Computed values

monoclinic Be₂HF₃ (space group C2) by LAK -> directional harmonic mean hole mass ⟨1/m_h*⟩⁻¹ 1.781 m_0
trigonal PbSn₂Se₂Te (space group P3m1) by DFT (PBEsol) -> atomic volume 28.5 Å^3/atom
V2Ni2PtPd (space group Pmm2), -0.5% biaxial strain in the (100) plane by DFT-LDA -> DOS near E_F (about ±0.2 eV) 0.858 states/eV per atom
rhombohedral ordered Rb₀.₅Li₀.₅Br (space group R3̄m) by DFT (PBEsol) -> atomic volume 28.7 Å^3/atom; vs measured: Rb0.5Li0.5Br (Cmcm): volume = 31.56 Å³/atom (diffraction)